First-principles data

TPSS run on MoWPt10 in C2/m (remark: doubtful: it includes the strain energy of another functional's geometry) finished: alloy formation enthalpy from the Cmmm parent compounds WPt5 and MoPt5 = -0.422 meV per atom
HSE06 run on CrTiCN in R3m, no. 160, at 7.5 GPa (remark: without LO-TO splitting) finished: highest optical phonon frequency at Γ = 737 cm-1
MACE-MPA-0+D3(BJ) (machine-learned potential) run on In2SeS in Cm, no. 8, uniaxial strain ε = -2% along [010] finished: atomic volume = 24.8 A^3/atom
PBEsol run on AgTi in P-6m2 finished: bulk resistivity × MFP, c direction = 37.97 10⁻¹⁶ Ω m²
r2SCAN run on Zr2InAl in P4/mmm, no. 123, -1% (100) biaxial strain finished: atomic volume = 20.3 A^3/atom
PBEsol run on Hg3Se2Te in Imm2, no. 44 finished: Voigt–Reuss–Hill shear modulus = 14.14 GPa, Young's modulus (Voigt–Reuss–Hill average) = 38.61 GPa, Poisson's ratio (Hill) = 0.366, polycrystalline longitudinal sound velocity = 2.886 km s⁻¹, isotropic aggregate VS = 1.328 km s⁻¹, Debye temperature derived from elastic moduli = 142.4 K
HSEsol+SOC run on Nb2Al in I4/mmm finished: atomic volume = 17.0 A^3/atom
PBEsol run on tungsten digermanide (WGe2) in P6222, no. 180 finished: atomic volume = 14.9 A^3/atom
PBEsol run on AgTaCu2 in P-6m2, no. 187 finished: bulk elastic modulus = 150 GPa
r2SCAN run on Ga7N3Sb3As in P1, no. 1 finished: formation energy per atom = -0.11 eV per atom
PBEsol run on dicobalt silicide (Co2Si) in P-62m, no. 189 finished: atomic volume = 10.9 A^3/atom [expt.: Co2Si (Pnma): volume = 10.89 Å³/atom (diffraction)]
MN12-SX run on TaVSi2P2 in P4mm, no. 99, at the lattice parameters of TaVSi2As2 finished: DOS within ~0.2 eV of EF = 0.153 states/eV per atom
r2SCAN+SOC run on Mo3Mn in Cmmm finished: magnetic moment = 0.66 Bohr magnetons per atom
HSE06 run on Sc2P in P4/nmm, no. 129 finished: lowest zone-centre optic mode frequency (negative when imaginary) = 166.8 cm-1
PBEsol run on InN in F-43m, +2.4% biaxial strain in the (001) plane finished: strain energy = 6.616 meV per atom, average in-plane stress (tensile positive) = 2.855 GPa
PBEsol run on V2Ga in I4/mmm, no. 139, at the lattice parameters of V2Al finished: bulk resistivity × MFP, c direction = 44.90 10⁻¹⁶ Ω m²
PBEsol run on Ca3GeS4 in Pmm2, no. 25 finished: hole eff. mass (directional harmonic avg.) = 0.529 m_e, Voigt–Reuss–Hill shear modulus = 37.33 GPa, Young's modulus (Voigt–Reuss–Hill average) = 92.60 GPa, Poisson's ratio (Hill) = 0.240, polycrystalline longitudinal sound velocity = 5.980 km s⁻¹
BEEF-vdW run on Pd3Nb2O8 in P-1, no. 2 (remark: doubtful) finished: hole eff. mass (directional harmonic avg.) = 1.689 m_e
HSE06+D3 run on sulphur (S) in P3221, no. 154, +3.6% shear, axes [1-100] and [11-20] finished: average nearest-neighbor distance ⟨dNN⟩ = 2.041 Å, minimum first-shell distance around S = 2.038 Å, maximum first-shell bond length around sulfur = 2.046 Å
PET-OMAD-S (machine-learned potential) run on TiNbAlC in P63mc, no. 186 finished: formation energy per atom = -0.69 eV per atom
LDA run on PbHg2S3 in Cc, no. 9 (remark: doubtful: the cell's symmetry or starting geometry may have kept it from a lower structure) finished: calculated band-gap energy = 1.12 eV
PBEsol run on Hf2Zr2CN3 in Cmmm finished: Debye temperature derived from elastic moduli = 594.1 K
PET-OMAD-S (machine-learned potential) run on Ga3AsSb2 in P-4m2, no. 115 finished: formation energy per atom = -0.17 eV per atom
HSE06 run on Sn3Se2Te in P21/m, no. 11, at the lattice parameters of Pb3Se2Te finished: calculated smallest direct gap = 0.554 eV